CsBiF6 (Fm-3m) by hybrid DFT (HSE06) => calculated minimum direct energy gap 5.79 eV
LiRuSe2 (Cm), spin-restricted by DFT (r2SCAN) => density ρ 5.65 g/cm^3, cohesive energy 3.82 eV per atom, DOS at the Fermi level 1.138 per eV per atom
IrPS (Pmn21) by DFT-PBE => density ρ 8.91 g/cm^3, decomposition energy (negative if stable) 43 meV atom⁻¹, cohesive energy 5.34 eV per atom [measured: IrPS (pyrite type): density 9.4 g/cm³ (298 K, X-ray density)]
lithium nickel dioxide (C2/c) by DFT (r2SCAN) => E_form -1.54 eV per atom [measured: LiNiO2 (R-3m): formation enthalpy -593.2 kJ/mol (powder, 298 K, high-temperature oxide melt drop solution calorimetry)]